{"formula": "rutile-type iridium(IV) oxide", "xc": "hybrid DFT (HSE06)", "remark": "doubtful: it includes the strain energy of another functional's geometry", "formation energy [eV atom⁻¹]": -0.76, "experiment": "formation enthalpy = -243 kJ/mol (298 K, Barin thermochemical tables)"}
{"formula": "TiZn3Zr2", "sg": "P4/mmm", "xc": "PET-MAD-S 1.6 (machine-learned potential)", "formation energy [eV atom⁻¹]": -0.30}
{"formula": "CuHfSc2", "sg": "P4/mmm", "xc": "r²SCAN+SOC", "remark": "doubtful: it includes the strain energy of another functional's geometry", "formation energy [eV atom⁻¹]": -0.10}
{"formula": "HfSSe3Ta", "sg": "Pm", "xc": "DFT (r2SCAN)", "remark": "doubtful: it includes the strain energy of another functional's geometry", "formation energy [eV atom⁻¹]": -1.27}
{"formula": "NNp2Sb", "sg": "R-3m", "xc": "DFT (LDA)", "remark": "doubtful: it includes the strain energy of another functional's geometry", "formation energy [eV atom⁻¹]": -0.36}
{"formula": "AsIn4Na4P3", "sg": "P1", "xc": "DFT (r2SCAN)", "formation energy [eV atom⁻¹]": -0.46}
{"formula": "Co2Ni5Rh4", "sg": "P-1", "xc": "DFT (PBEsol)", "formation energy [eV atom⁻¹]": 0.05}
{"formula": "lanthanum indium oxide (LaInO3)", "sg": "Imma", "xc": "rVV10", "remark": "doubtful: it includes the strain energy of another functional's geometry", "formation energy [eV atom⁻¹]": -2.67}
{"formula": "Cu3MgNi3Sc5", "sg": "Imm2", "xc": "PET-OMat-S (machine-learned potential)", "formation energy [eV atom⁻¹]": -0.36}
{"formula": "SeZr", "sg": "Cmcm", "xc": "hybrid DFT (HSE06)", "formation energy [eV atom⁻¹]": -1.46}
{"formula": "CuO4Sr", "sg": "P-1", "xc": "DFT (PBEsol)", "formation energy [eV atom⁻¹]": -1.23}
{"formula": "AuMg2Pd3Zn10", "sg": "Cm", "xc": "hybrid DFT (HSE06)", "formation energy [eV atom⁻¹]": -0.36}
{"formula": "YIn2GaAl3N7", "sg": "Cm", "xc": "vdW-DF", "remark": "doubtful: it includes the strain energy of another functional's geometry", "formation energy [eV atom⁻¹]": -0.92}
{"formula": "Ba2GeTe4", "sg": "P21/m", "xc": "DFT (PBEsol)", "formation energy [eV atom⁻¹]": -1.02}
{"formula": "S3SeSn2TaTe2", "sg": "Cm", "xc": "PET-OMAD-S (machine-learned potential)", "remark": "doubtful: it includes the strain energy of another functional's geometry", "formation energy [eV atom⁻¹]": -0.43}
{"formula": "In2Ga2Al2AsSb5", "sg": "P1", "xc": "DFT (PBEsol)", "formation energy [eV atom⁻¹]": -0.12}